Simulation summary

Calculations on PbZrSi2O8 [Pmma] with DFT-r2SCAN yield a magnetic moment per atom of 0.00 μ_B/atom.
Calculations on MoSe<sub>2</sub>:Nb (N_Nb = 10^19.78 cm⁻³, T<sub>growth</sub> = 1100 °C, anion share = 0.7) with HSE06 with charged-cell correction yield an acceptor level E<sub>A</sub> of 0.151 eV.
With DFT-r2SCAN, we obtain for Ca<sub>2</sub>BeH<sub>6</sub> [Fm-3m] an E<sub>b</sub> (hydrogenic donor) of 40.70 meV, an orbit radius of a donor electron in the hydrogenic model of 11.9 angstrom and a static relative permittivity ε<sub>r</sub> screening a point charge of 14.8.
Calculations on Gd<sub>3</sub>Ni<sub>2</sub> [R-3] with DFT-r2SCAN (remark: the magnetic order is undecided) yield a magnetic moment per atom of 4.63 μ_B/atom. Experiment gives Gd3Ni2 (C2/m) a net moment of 4.2 μB/atom (at 5 K, by magnetisation, on a polycrystal).
Calculations on InTiSeBr<sub>5</sub> [P2/m] with r2SCAN+rVV10 yield an atomic volume of 29.3 Å3/atom.
Calculations on RaPt [P63/mmc] with DFT-r2SCAN yield a ΔE<sub>f</sub> of -0.76 eV atom⁻¹.
Calculations on KCuTe [P6<sub>3</sub>/mmc] with DFT-r2SCAN yield a r2SCAN-calculated ε<sub>inf</sub> of 6.53.
With DFT-r2SCAN, we obtain for an interstitial hydrogen atom in L10 FePd a binding energy E<sub>b</sub> of one inserted H atom of -0.22 eV, an effective volume of one added hydrogen atom of 2.3 Å3, a change in total magnetization of the cell upon insertion of one H atom of -0.31 μ_B and a decrease in total magnetic moment on adding one H atom of 0.31 μ_B.
Calculations on tetragonal TlInTe2 [I4/mcm] with r2SCAN+rVV10 yield a ΔE<sub>f</sub> of -0.48 eV atom⁻¹.
With r2SCAN+rVV10, we obtain for CsCuZnS2 [I-4m2] a crystallographic density D<sub>x</sub> of 4.95 g/cm³, an energy relative to competing phases of 13 meV per atom and an atomisation energy per atom of 3.49 eV atom⁻¹. As measured, CsCuZnS2 (phase not stated) has a density of 4.78 g/cm³ (calculated from X-ray cell).
With DFT-r2SCAN, we obtain for Tl<sub>7</sub>Se<sub>2</sub>Br<sub>3</sub> [P2<sub>1</sub>/m] a magnetic moment per atom of 0.00 μ_B/atom.
Calculations on the (100) surface of YAgSn2 [P4/mmm] with DFT-r2SCAN yield an E<sub>surf</sub> of 0.75 J m-2.
Calculations on NiScF<sub>7</sub> [P2<sub>1</sub>] (element: F, temperature: 800, vacancies: 0) with PET-MAD, by classical dynamics (remark: an upper limit) yield a base-10 logarithm of the tracer self-diffusion coefficient of fluorine (or an upper bound on it) in the perfect lattice at 800 K, from molecular dynamics with a universal machine-learning potential of -6.92 cm²/s and a log₁₀ σ<sub>ion</sub> of F (value or upper limit, 800 K, perfect crystal, uMLIP-MD) of -1.74 S/cm.
Calculations on Ca<sub>4</sub>Bi<sub>2</sub>Te [Pbam] with DFT-HSE06 yield a theoretical minimum direct energy gap of 0.96 eV.
Calculations on Na<sub>2</sub>MgCl<sub>4</sub> [Pbam] (ion: Na, by: vacancy, directions: 1) with r2SCAN+rVV10 (on a learned potential's structures, which DFT didn't relax again where its forces were small, with any size correction from that potential's own relaxations) yield a migration barrier for vacancy-mediated Na diffusion of 0.24 eV.
With DFT-r2SCAN, we obtain for Rb<sub>3</sub>VO<sub>4</sub> [P2<sub>1</sub>/m] a ΔE<sub>f</sub> of -2.34 eV atom⁻¹.
Calculations on Heusler CuAuZn2 [Fm-3m] with DFT-PBE yield a ΔE<sub>f</sub> of -0.15 eV atom⁻¹.
With DFT-r2SCAN, we obtain for Er<sub>2</sub>ScNi<sub>2</sub> [P4/mbm] a ΔE<sub>f</sub> of -0.35 eV atom⁻¹.
With VASP (r2SCAN), we obtain for GaAs with 2×10¹⁶ cm⁻³ Ge at +0.6% strain an E<sub>b</sub> of 24.7 meV, a r.m.s. radius of 3.82 nm and a temperature at which carriers freeze out of 94.5 K.
Calculations on Ge: germanium with 4 O and 1 Sn added, and 1 Ge removed, structure 1abbd4 with our DFT code (PBEsol) yield an energy change from the start of -0.64 eV.
With the free ion's multiplets, we obtain for EuMg<sub>2</sub>N<sub>2</sub> [P-3m1] a free-ion μ<sub>eff</sub> of the f ion at 300 K of 7.9 μ_B.
Calculations on chalcopyrite BeSiN<sub>2</sub> with DD-r2SCANH yield a theoretical band gap of 5.89 eV.
Calculations on NaGaO<sub>2</sub> [R-3m] with DFT-PBEsol yield a ΔE<sub>f</sub> of -1.89 eV atom⁻¹.
With DFT-r2SCAN, we obtain for the (10-10) surface of Ta6CN2 [P-31m] an E<sub>surf</sub> of 3.03 J m-2.
With DFT-r2SCAN, we obtain for the (001) surface of La3Au2Si2 [Immm] a workfunction of 2.35 eV.
Calculations on gallium-doped germanium grown at 900 °C with a dopant concentration of 10^20 cm⁻³ with HSE (25% exact exchange in Si, 33% in Ge) defect energies with mass action (remark: an upper limit) yield a common logarithm of the compensating charge per cubic centimetre of 12.
With HSE (33% exchange) defect energies with mass action, we obtain for ZnTe:P (N_P = 10^17.8 cm⁻³, T<sub>growth</sub> = 900 °C, anion share = 0.35) (remark: in holes, at the solubility limit) a log10 of the maximum achievable doping in cm⁻³ of 19.28.
Calculations on Na2ThP2 [P-3m1] with DFT-r2SCAN yield an atomic volume of 24.6 Å3/atom.
With DFT-PBE, we obtain for the (10-11) surface of BaBeSi [P63/mmc] an E<sub>surf</sub> of 0.73 J m-2.
With r2SCAN+rVV10, we obtain for wakefieldite (YVO<sub>4</sub>) a magnetic moment per atom of 0.00 μ_B/atom.
Calculations on Cu2O, doped with 10^18 cm⁻³ Na, grown at 880 °C with anion share 0.5 with VASP (PBEsol with hybrid band edges) yield an acceptor level E<sub>A</sub> of 0.145 eV and a common logarithm of the compensating charge per cubic centimetre of 19.06.
Calculations on fourfold vacancy beside Mg in HfO2 at Δμ(O) = −4 eV with VASP (HSE06 single points, Freysoldt) yield a thermal trap depth of the first electron of 1.68 eV and a relaxation energy of the first added electron of 1.27 eV.